Computed values

TaMo5 (Cmmm), at a pressure of 15 GPa
functional: DFT (PBEsol)
remark: without LO-TO splitting
maximum zone-center phonon frequency (no LO-TO splitting): 291 1/cm

CdHg5S4Te2 (P3m1), +3% uniaxial strain along [11-20]
functional: PET-MAD-S 1.6+D3(BJ) (machine-learned potential)
remark: without LO-TO splitting
maximum zone-center phonon frequency (no LO-TO splitting): 278 1/cm

InGa6P7 (R3m), -1% (0001) biaxial strain
functional: DFT (PBEsol)
remark: without LO-TO splitting
maximum zone-center phonon frequency (no LO-TO splitting): 390 1/cm

SiC (C2/m)
functional: HSE06 hybrid DFT
remark: without LO-TO splitting
maximum zone-center phonon frequency (no LO-TO splitting): 976 1/cm
measured: SiC (3-layer polytype, F-43m): highest zone-centre phonon = 795 cm⁻¹ (Raman)

Be2PbZnTe4 (P3m1)
functional: HSE06 hybrid DFT
remark: without LO-TO splitting
maximum zone-center phonon frequency (no LO-TO splitting): 433 1/cm

In3BN3P (P3m1), +2% (11-20) biaxial strain
functional: DFT (PBEsol)
remark: doubtful: the smearing may have much effect on the result; without LO-TO splitting
maximum zone-center phonon frequency (no LO-TO splitting): 856 1/cm

GaAlPSb (Pmc21), on the lattice of GaAlAsSb
functional: PET-OMAD-S (machine-learned potential)
remark: without LO-TO splitting
maximum zone-center phonon frequency (no LO-TO splitting): 384 1/cm

Ca2NbN3 (C2/c)
functional: DFT (PBEsol)
remark: without LO-TO splitting
maximum zone-center phonon frequency (no LO-TO splitting): 747 1/cm

LiLuS2 (P-3m1)
functional: SevenNet-0 (machine-learned potential)
remark: without LO-TO splitting
maximum zone-center phonon frequency (no LO-TO splitting): 312 1/cm

Mg4TaNbN6 (Cm), at a pressure of 5 GPa
functional: DFT (PBEsol)
remark: without LO-TO splitting
maximum zone-center phonon frequency (no LO-TO splitting): 827 1/cm

Ta2NbWC2 (P3m1)
functional: MACE-MPA-0 (machine-learned potential)
remark: without LO-TO splitting
maximum zone-center phonon frequency (no LO-TO splitting): 564 1/cm

Mg2Zn3CdS2Se4 (P1), -4.5% (100) biaxial strain
functional: DFT (PBEsol)
remark: without LO-TO splitting
maximum zone-center phonon frequency (no LO-TO splitting): 382 1/cm

Mg2SeTe (P4/mmm)
functional: DFT (PBEsol)
remark: without LO-TO splitting
maximum zone-center phonon frequency (no LO-TO splitting): 244 1/cm

ScZrP2 (I41/amd)
functional: PET-OMAD-S (machine-learned potential)
remark: without LO-TO splitting
maximum zone-center phonon frequency (no LO-TO splitting): 347 1/cm

GaAl3B2P6 (P3m1)
functional: r2SCAN meta-GGA
remark: without LO-TO splitting
maximum zone-center phonon frequency (no LO-TO splitting): 760 1/cm

ZnBiP (I212121)
functional: DFT (PBEsol)
remark: without LO-TO splitting
maximum zone-center phonon frequency (no LO-TO splitting): 331 1/cm

AlBAsSb (Pmm2), +0.5% (001) biaxial strain
functional: r2SCAN meta-GGA
remark: without LO-TO splitting
maximum zone-center phonon frequency (no LO-TO splitting): 563 1/cm

HfSeH2 (Pmn21), +1% [100] uniaxial strain
functional: DFT (PBEsol)
remark: without LO-TO splitting
maximum zone-center phonon frequency (no LO-TO splitting): 1380 1/cm

Ag5Al (P4/mmm), at 6 GPa
functional: HISS
remark: without LO-TO splitting
maximum zone-center phonon frequency (no LO-TO splitting): 262 1/cm

Ba2SrCaS4 (P2/m)
functional: PET-MAD-S 1.6+D3(BJ) (machine-learned potential)
remark: without LO-TO splitting
maximum zone-center phonon frequency (no LO-TO splitting): 257 1/cm

Ta3Zr2CN4 (P3m1)
functional: DFT (PBEsol)
remark: without LO-TO splitting
maximum zone-center phonon frequency (no LO-TO splitting): 653 1/cm

Mg3ZnSeTe3 (Cm), +1.5% (100) biaxial strain
functional: DFT (PBEsol)
remark: without LO-TO splitting
maximum zone-center phonon frequency (no LO-TO splitting): 283 1/cm

ScInN2 (P2/m)
functional: r2SCAN meta-GGA
remark: without LO-TO splitting
maximum zone-center phonon frequency (no LO-TO splitting): 614 1/cm

WTaS3Se (P3m1)
functional: rVV10
remark: without LO-TO splitting
maximum zone-center phonon frequency (no LO-TO splitting): 368 1/cm

Ag3AsS2Te2 (C2), on the lattice of Ag3SbS2Te2
functional: DFT (PBEsol)
remark: without LO-TO splitting
maximum zone-center phonon frequency (no LO-TO splitting): 298 1/cm

C49-TiSi2
functional: HSE06 hybrid DFT
remark: without LO-TO splitting
maximum zone-center phonon frequency (no LO-TO splitting): 476 1/cm

AgHg2AlTe4 (I-42m), at a pressure of 1.5 GPa
functional: DFT (PBEsol)
remark: without LO-TO splitting
maximum zone-center phonon frequency (no LO-TO splitting): 308 1/cm

Cl3F (Cmc21)
functional: PET-OMAD-S+D3(BJ) (machine-learned potential)
remark: without LO-TO splitting
maximum zone-center phonon frequency (no LO-TO splitting): 540 1/cm

RbO2Cl (Cmcm)
functional: r2SCAN meta-GGA
remark: without LO-TO splitting
maximum zone-center phonon frequency (no LO-TO splitting): 829 1/cm

MgAl2GeN4 (I-42m)
functional: r2SCAN meta-GGA
remark: without LO-TO splitting
maximum zone-center phonon frequency (no LO-TO splitting): 736 1/cm

CaMnF6 (R-3)
functional: HSE06 hybrid DFT
remark: without LO-TO splitting
maximum zone-center phonon frequency (no LO-TO splitting): 653 1/cm

GeSi3 (P2/m), -1% biaxial strain in the (010) plane
functional: GFN1-xTB (tight binding)
remark: without LO-TO splitting
maximum zone-center phonon frequency (no LO-TO splitting): 454 1/cm
measured: Si0.75Ge0.25 (diamond-type random alloy, Fd-3m): highest zone-centre phonon = 502 cm⁻¹ (film, 300 K, Raman scattering)